Computed values

Zn6Te5S (space group P31m) by HSE06@PBE => calculated band gap 1.9 eV
CdTiSi2O7 (space group C2, monoclinic) by PBE0 => calculated band gap 5.2 eV
rutile GeO2 (space group P42/mnm), -1.2% uniaxial strain along [001] by GGA-PBEsol => calculated band gap 1.7 eV [measured: unstrained GeO2 (rutile, P42/mnm): band gap 4.68 eV (10 K, optical absorption)]
WMo2VS8 (space group Pmm2, orthorhombic), +4.5% equibiaxial strain in (001) by PBE+D3(BJ) => calculated band gap 0.0 eV
ordered W0.5Mo0.5Se2, free-standing 2D crystal, uniaxial ε = +0.75% along the shortest lattice translation by revPBE (remark: doubtful: the k-points may have missed a band edge, or a crossing of bands) => calculated band gap 1.6 eV
Th3Ge2 (space group P4/mbm, tetragonal), -2.25% equibiaxial strain in (001) by r²SCAN => calculated band gap 0.0 eV
ordered Sc0.5Al0.5N (space group P4/mmm, tetragonal) by GGA-PBE => calculated band gap 0.8 eV
W3Mn3Pt2 (space group P-6m2, hexagonal), -3% equibiaxial strain in (11-20) by GGA-PBEsol => calculated band gap 0.0 eV
KLiPdBr4 (space group Pmmm) by PBE0@PBE => calculated band gap 3.0 eV
MgCaO2 (space group R-3m, rhombohedral), +2% equibiaxial strain in (11-20) by GGA-PBEsol => calculated band gap 4.1 eV
CaCdNi4O8 (space group F-43m) by GGA-PBE => calculated band gap 0.0 eV
Zr4In2BO (space group P-3m1, trigonal) by GGA-PBEsol => calculated band gap 0.0 eV